Simulation summary

| compound | symmetry | case | measured | functional | remark | result |
|---|---|---|---|---|---|---|
| ordered Ge0.5Si2.5N4 | #6 | neutral N vacancy (site 2 of 8), 28-atom cell | - | GGA-PBE | - | calculated largest gap near E_F 1.403 eV; calculated energy separation between the highest filled and lowest empty states 0.018 eV |
| AlP | #205 | neutral P vacancy, 32-atom cell | undoped AlP (F-43m): band gap = 2.43 eV | PBE0 | - | calculated largest gap near E_F 1.165 eV; calculated energy separation between the highest filled and lowest empty states 0.000 eV; net magnetic moment of the simulation cell (spin only) 1 μB; maximum site-projected spin moment 0.056 μB |
| alpha-PbO2-type SnO2 | - | F atom occupying an O lattice site, 12.5% F | SnO2 (Pbcn): band gap = 3.74 eV (film, optical transmission) | r²SCAN | - | calculated largest gap near E_F 1.051 eV; calculated energy separation between the highest filled and lowest empty states 0.000 eV |
| ordered In0.6Ga0.4N | #8 | Pb atom occupying an In lattice site (site 1 of 3), 1 in 9 | - | AM05 | - | calculated largest gap near E_F 0.376 eV; calculated energy separation between the highest filled and lowest empty states 0.000 eV |
| Ba2SnTiO6 | #225 | Fe atom occupying a Ti lattice site, 1 in 4 | - | PBE0 | - | calculated largest gap near E_F 3.023 eV; calculated energy separation between the highest filled and lowest empty states 0.000 eV; net magnetic moment of the simulation cell (spin only) 4 μB; maximum site-projected spin moment 3.691 μB |
| Li2MgMn3O8 | #166 | neutral Mg-on-Mn antisite defect, 56-atom cell | - | PBE0 | - | calculated largest gap near E_F 2.656 eV; calculated energy separation between the highest filled and lowest empty states 1.377 eV; net magnetic moment of the simulation cell (spin only) 31 μB; maximum site-projected spin moment 2.686 μB |
| Ba2LaSbO6 | R-3 | neutral Sb-on-La antisite, 40-atom cell | - | HSE | - | calculated largest gap near E_F 3.753 eV; calculated energy separation between the highest filled and lowest empty states 3.753 eV |
| ordered WSe1.5Te0.5 | #156 | - | - | HSE06@PBE | - | calculated largest gap near E_F 1.295 eV; calculated energy separation between the highest filled and lowest empty states 1.295 eV |
| ordered Sn0.5Ge0.5S0.25Se0.75 | #6 | neutral Ge vacancy (site 2 of 4), 32-atom cell | - | LDA | - | calculated largest gap near E_F 0.566 eV; calculated energy separation between the highest filled and lowest empty states 0.000 eV |
| scheelite SrWO4 | - | P atom occupying an O lattice site, 1 in 16 | - | HSE06@PBE | - | calculated largest gap near E_F 1.831 eV; calculated energy separation between the highest filled and lowest empty states 1.366 eV; net magnetic moment of the simulation cell (spin only) 1 μB; maximum site-projected spin moment 0.260 μB |
| InGaO3 | #148 | neutral O vacancy, 40-atom cell | undoped InGaO3 (β-Ga2O3 type, C2/m): band gap = 3.3 eV (approximate) | HSE06@PBE | - | calculated largest gap near E_F 1.906 eV; calculated energy separation between the highest filled and lowest empty states 1.906 eV |
| Al2GaN3 | #156 | - | Al2GaN3 (alloy, P63mc): band gap = 4.87 eV (film, optical transmittance and reflectance) | HSE | - | calculated largest gap near E_F 4.489 eV; calculated energy separation between the highest filled and lowest empty states 4.489 eV |
| CaCdBi4O12 | #6 | neutral Bi vacancy (site 1 of 2), 36-atom cell | - | HSEsol | - | calculated largest gap near E_F 0.917 eV; calculated energy separation between the highest filled and lowest empty states 0.917 eV; net magnetic moment of the simulation cell (spin only) 5 μB; maximum site-projected spin moment 0.801 μB |
| ordered Cd0.75Zn0.25S0.5Se0.5 | #1 | neutral Cd vacancy (next to 2 S and 2 Se), 32-atom cell | - | r²SCAN | doubtful: the moment doesn't fit the electron count, so bands are partly filled on this k-mesh | calculated largest gap near E_F 1.272 eV; calculated energy separation between the highest filled and lowest empty states 0.000 eV |
| YScTa2O8 | #3 | neutral Sc-on-Ta antisite defect (site 2 of 2), 24-atom cell | - | vdW-DF-cx | - | calculated largest gap near E_F 3.942 eV; calculated energy separation between the highest filled and lowest empty states 0.000 eV |
| ordered Hf0.25Ti0.75O2 | #71 | - | - | GGA-PBEsol | - | calculated largest gap near E_F 2.007 eV; calculated energy separation between the highest filled and lowest empty states 2.007 eV |
| ScAlO3 | #148 | neutral Al vacancy, 40-atom cell | - | GGA-PBEsol | - | calculated largest gap near E_F 4.093 eV; calculated energy separation between the highest filled and lowest empty states 0.000 eV |
| ordered Hg0.5Zn0.5Se | #156 | neutral Zn vacancy (site 3 of 3), 36-atom cell | - | r2SCAN+D3(BJ) | - | calculated largest gap near E_F 0.315 eV; calculated energy separation between the highest filled and lowest empty states 0.000 eV |
| GeSi2 | P3m1 | - | - | HSE | - | calculated largest gap near E_F 1.197 eV; calculated energy separation between the highest filled and lowest empty states 1.197 eV |
| ordered W0.75Mo0.25Se2 | #187 | neutral Se vacancy (site 1 of 4), 36-atom cell | - | HSE06@PBE | - | calculated largest gap near E_F 1.206 eV; calculated energy separation between the highest filled and lowest empty states 1.206 eV |
| 2H-WSe2 | - | - | band gap = 1.2 eV (2H, bulk, indirect) | r2SCANh | - | calculated largest gap near E_F 1.484 eV; calculated energy separation between the highest filled and lowest empty states 1.484 eV |
| ordered Sn0.75Si0.25O2 | #148 | - | - | LAK | - | calculated largest gap near E_F 2.223 eV; calculated energy separation between the highest filled and lowest empty states 2.223 eV |
| SrCl2 | Pnnm | - | SrCl2 (Fm-3m): band gap = 7.5 eV (Cl K and L2) | HSE06@PBE | - | calculated largest gap near E_F 6.722 eV; calculated energy separation between the highest filled and lowest empty states 6.722 eV |
| GeSi2N4 | #11 | neutral interstitial N, 28-atom cell | - | GGA-PBE | - | calculated largest gap near E_F 1.598 eV; calculated energy separation between the highest filled and lowest empty states 1.411 eV |
| Al6SbAs5 | #157 | neutral As vacancy (site 1 of 2), 36-atom cell | - | HSE | doubtful | calculated largest gap near E_F 0.601 eV; net magnetic moment of the simulation cell (spin only) 1 μB |
| NbFeSb | #216 | - | band gap = 0.41 eV (room-temperature FTIR reflectance) | GGA-PBE | - | calculated largest gap near E_F 0.537 eV; calculated energy separation between the highest filled and lowest empty states 0.537 eV |
| HgTe | #154 | Zn atom occupying a Hg lattice site, 1 in 12 | undoped HgTe (F-43m): band gap = 0 eV (a semimetal, at an unstated temperature) | mBJ | - | calculated largest gap near E_F 0.970 eV; calculated energy separation between the highest filled and lowest empty states 0.970 eV |
| ordered Mg0.5Zn0.5O | #166 | - | Mg0.5Zn0.5O (alloy, P63mc): band gap = 4.5 eV (film) | HSE06@PBE | - | calculated largest gap near E_F 4.469 eV; calculated energy separation between the highest filled and lowest empty states 4.469 eV |
| ZnSiO3 | #2 | neutral O vacancy (site 2 of 3), 30-atom cell | - | GGA-PBE | - | calculated largest gap near E_F 3.290 eV; calculated energy separation between the highest filled and lowest empty states 3.290 eV |
| MgZn5Se6 | Pmm2 | - | - | revPBE+D3 | - | calculated largest gap near E_F 1.793 eV; calculated energy separation between the highest filled and lowest empty states 1.793 eV |
| Bi3SbTe6 | Cm | neutral Te vacancy (site 4 of 6), 30-atom cell | - | HSE06@PBE | - | calculated largest gap near E_F 0.502 eV; calculated energy separation between the highest filled and lowest empty states 0.502 eV |
| ZrSiC2 | #160 | - | - | r2SCAN+D3(BJ) | - | calculated largest gap near E_F 1.264 eV; calculated energy separation between the highest filled and lowest empty states 1.264 eV |